Calculated properties

Ba2MgF6 (I4/mmm) by HSE06+BSE -> lowest direct exciton binding energy 1.314 eV, index of refraction n at a wavelength of 589 nm accounting for electron-hole attraction 1.621
CsRbH2Cl4 (I422), at p = 0.5 GPa by HSE06+BSE -> lowest direct exciton binding energy 0.988 eV, E_X (lowest bright state) 5.731 eV, index of refraction n at a wavelength of 589 nm accounting for electron-hole attraction 1.755
C6H11NO2 (P-1) by HSE06+BSE -> lowest direct exciton binding energy 3.206 eV, index of refraction n at a wavelength of 589 nm accounting for electron-hole attraction 1.696
germanium disulfide (I-42d), ε_[001] = -1.5%, uniaxial by HSE06+BSE -> lowest direct exciton binding energy 0.587 eV, E_X (lowest bright state) 3.353 eV, index of refraction n at a wavelength of 589 nm accounting for electron-hole attraction 2.555; vs experimental value: unstrained GeS2 (amorphous): refractive index = 2.2 (at 589 nm)
ScHfTaO6 (P-31c), -0.75% equibiaxial strain in (0001) by HSE06+BSE -> lowest direct exciton binding energy 0.594 eV, E_X (lowest bright state) 4.833 eV, index of refraction n at a wavelength of 589 nm accounting for electron-hole attraction 2.248
C10H6Al2F4N4 (C2/m) by HSE06+BSE -> lowest direct exciton binding energy 1.560 eV, E_X (lowest bright state) 3.479 eV, index of refraction n at a wavelength of 589 nm accounting for electron-hole attraction 1.762
rhombohedral BTO by G0W0+BSE -> lowest direct exciton binding energy 0.537 eV, E_X (lowest bright state) 3.986 eV, index of refraction n at a wavelength of 589 nm accounting for electron-hole attraction 2.402; vs experimental value: BaTiO3 (P4mm): refractive index = 2.365 (at 546 nm)
Si4H8N2S2 (C2/c) by G0W0+BSE -> lowest direct exciton binding energy 1.439 eV, E_X (lowest bright state) 4.107 eV, index of refraction n at a wavelength of 589 nm accounting for electron-hole attraction 1.870
CaHF (P4/nmm) by HSE06+BSE -> lowest direct exciton binding energy 1.018 eV, reflectance (589 nm) 8.905 %, 589 nm refractive index 1.851
C4H8N2O4 (C2/m), +1.2% shear deformation between [100] and [010] by HSE06+BSE -> lowest direct exciton binding energy 2.839 eV, E_X (lowest bright state) 3.510 eV
anatase titanium dioxide (I41/amd) by HSE06+BSE -> lowest direct exciton binding energy 0.360 eV, E_X (lowest bright state) 3.674 eV, energy at which optical absorption first reaches 10 per micrometre 3.525 eV, reflectance (589 nm) 19.20 %, 589 nm refractive index 2.560; vs experimental value: refractive index = 2.55 (anatase, visible); TiO2 (I41/amd): exciton binding = 0.18 eV (for the direct exciton, relative to the direct gap, at 20 K, by photoemission and ellipsometry, on an n-doped single crystal)
GeC2O4 (C2/c) by HSE06+BSE -> lowest direct exciton binding energy 1.856 eV